Crystal, Space group, Case, Theory, Remark, Result, expt.
Ba2CdO7Si2, P-42_1m, -, r²SCAN, -, D_calc 4.74 g/cm³; energy relative to competing phases -13 meV per atom; cohesive energy Ec 5.79 eV per atom, -
Al2Mg, Fd-3m, -, linear response in PBEsol, -, λ 0.46, -
HfNi2Si2, I4/mmm, -, r²SCAN, -, r2SCAN resistivity of a square wire of width 8 nm at 300 K 16.3 uOhm cm, -
Cd2P2Sr, P-3m1, -, HSE06, -, calculated minimum vertical gap between the valence and conduction bands 1.54 eV, "band gap = 1.29 eV (a direct gap, at 298 K, by photoluminescence, on a powder)"
CsHS, I4/m, -, r2SCAN+rVV10, -, D_calc 3.65 g/cm³; energy relative to competing phases -198 meV per atom; cohesive energy Ec 3.04 eV per atom, -
Ba3GeO, Pm-3m, -, r²SCAN, -, magnetic moment 0.00 μ_B/atom, -
Be3Co2GeNi2, R-3m, -, r²SCAN, -, magnetic moment 0.00 μ_B/atom, -
AuPSi, R3m, -, optB86b-vdW, -, formation energy -0.18 eV per atom, -
As2RuY3, P-3m1, -, r²SCAN, -, "signed spin polarisation of the current (majority +, minority −) 0.0 %; min. plasma freq. over all directions 1.46 eV; largest principal value of the plasma frequency tensor 2.12 eV; ρλ figure of merit 50.0 10⁻¹⁶ Ω m²; ρ0λ along the optimal transport axis 40.1 10⁻¹⁶ Ω m²; (ρλ)_max (worst axis) 97.9 10⁻¹⁶ Ω m²", -
Br5NaSn2, P2_1/m, -, "r2SCAN+rVV10 with independent particles and HSE06's gap, at 589 nm", -, birefringence at 589 nm (if below the direct band gap) 0.116; index of refraction at λ = 589 nm (if hν is below the direct bandgap) 2.25, -
Cu2KS2, Pnnm, -, r²SCAN, -, lowest plasma energy ħω_p over all polarisations 0.87 eV; solar absorption efficiency of a flat surface 75 %; median-to-maximum ratio of the plasma frequencies along the three principal axes 0.48, -
Cu2BeF6, Pnma, -, PBEsol, -, volume per atom 11.7 Å³ per atom, -
BaIn2PoO6, R3, -, r²SCAN, -, electron effective mass 1.42 mₑ, -
BCoNY, P4/nmm, -, "phonons alone in r2SCAN, at 300 K", -, r2SCAN electron mean free path at 300 K 22.0 nm, -
Hf2O5Sn, Amm2, -, r²SCAN, -, formation energy -3.08 eV per atom, -
BrITe, P2_1, -, r2SCAN+D4, -, volume per atom 36.0 Å³ per atom, -
CoF5Li2, C2/m, -, r2SCAN+U, -, formation energy -2.62 eV per atom, -
CClY, P2_1/c, -, r2SCAN+rVV10, -, magnetic moment 0.00 μ_B/atom, -
Cs2Se3Te, Cm, -, "r2SCAN, static, by perturbation theory", -, static Kurtz–Perry effective NLO coefficient dKP 26.05 pm/V; largest zero-frequency second-harmonic coefficient d for co-polarized fields 56.12 pm/V, -
ClCoSe, Pmmn, -, r2SCAN+rVV10, the magnetic order is undecided, maximum on-site magnetic moment 0.17 μB; saturation magnetisation μ_0M_s 0.00 T; absolute DOS spin polarization at EF 0.0 %; ferromagnetic stabilization energy relative to the lowest competing magnetic order -1 meV per magnetic atom, -
AlH6LiMg, P321, (30-32) surface, r²SCAN, -, E_surf 0.63 J m-2, -
KLa5Ti5O18, R3, -, r²SCAN, -, optical dielectric constant 5.57; lowest optical phonon frequency at Γ 57 cm^-1; ω_max(Γ) with LO–TO splitting 809 cm^-1; mean wavenumber of the polar vibrational modes 90 cm^-1, -
BrH2ISr2, P4mm, -, HSE06, -, calculated E_gap 4.46 eV, -
KICl2, Pbca, -, r2SCAN+rVV10, -, D_calc 3.11 g/cm³; cohesive energy Ec 2.53 eV per atom, -